Computed values

At the HSE level, a sheet of Bi3Sb3Se8S shows an ionization energy of 6.02 eV.
According to PET-OMAD-S (machine-learned potential), the (010) surface of cotunnite-type CaH2 [Pnma] (3.5 Å film) has a surface formation energy of 0.66 J/m^2.
At the HSE03 level, a 2D sheet of hexagonal BN (boron nitride) [P-6m2, hexagonal] (4 monolayers) shows a calculated smallest valence-to-conduction band gap at the same k-point of 5.577 eV. Measurements on BN (hexagonal layered, P63/mmc) find a smallest direct gap of 6.36 eV (film, 300 K, photocurrent excitation spectroscopy).
According to SevenNet-0+D3(BJ) (machine-learned potential), a neutral Se vacancy in Se [P3121] (27-atom cell, from the pure elements) has an E_f of 0.60 eV.
At the GGA-PBE level, bismuth on the tantalum site (Bi_Ta) in hexagonal ordered Ta0.5Nb0.5C [P-6m2, hexagonal] (substituted fraction x = 1/8) (remark: doubtful: it includes the strain energy of another functional's geometry) shows an energy of substitution of 6.46 eV.
According to r²SCAN, a neutral missing oxygen atom (v_O) (next to 1 Ir and 2 Ti) in orthorhombic TiIrO4 [Cmmm, orthorhombic] (24-atom supercell) has an electronic DOS in a window of about ±0.4 eV centered on the Fermi energy of 0.398 states/eV per atom.
According to GGA-PBEsol, neutral zinc on the sodium site (Zn_Na) in tetragonal NaZnP [P4/nmm, tetragonal] (24-atom supercell) has a calculated energy separation between the highest filled and lowest empty states of 0.000 eV.
At the r²SCAN level, a (100) slab of orthorhombic ScTaO4 (scandium tantalate) [Cmmm, orthorhombic] (13.3 Å thick film) shows a calculated smallest valence-to-conduction band gap at the same k-point of 1.921 eV.
According to GGA-PBEsol, hexagonal PtPdSi [P-62m, hexagonal] has an average volume per atom of 14.2 A^3/atom.
At the rigid-ion Morse (force field) level, orthorhombic ordered Sn0.5Si0.375Ge0.125O2 [Immm, orthorhombic] shows a highest Γ-point phonon frequency of the simulation cell of 942.8 1/cm and a SnGeO4–SnSiO4 mixing energy (Cmmm endmembers as reference) of 4.948 meV per atom.
According to RPBE, gold on the copper site (Au_Cu) (site 1 of 3) in orthorhombic AgCu5Sn2 [Amm2, orthorhombic] (with 20% gold) has an electronic DOS in a window of about ±0.4 eV centered on the Fermi energy of 0.262 states/eV per atom.
At the PET-OMAD-S (machine-learned potential) level, orthorhombic NbMo3Se8 [Pmm2, orthorhombic] (remark: doubtful: it includes the strain energy of another functional's geometry) shows an E_f of -0.76 eV atom⁻¹.
At the rev-vdW-DF2 level, a 2D sheet of orthorhombic palladium disulfide (1L nanosheet) shows an ionization energy of 5.78 eV.
According to LDA, indium on the silicon site (In_Si) (site 3 of 3) in monoclinic Sn2Si5Ge7 [Cm, monoclinic] (substituted fraction x = 1/10) (remark: doubtful: it includes the strain energy of another functional's geometry) has an energy of substitution of 0.43 eV.
According to GGA-PBE, triclinic Zn4Hg5S3Te6 [P1, triclinic] has a Hg3STe2–Zn3STe2 mixing energy (P3m1 endmembers as reference) of 10.76 meV per atom.
According to GGA-PBE, the (110) surface of MnCo2Pd [P4mm] (5.8 Å film) has a surface formation energy of 1.87 J/m^2.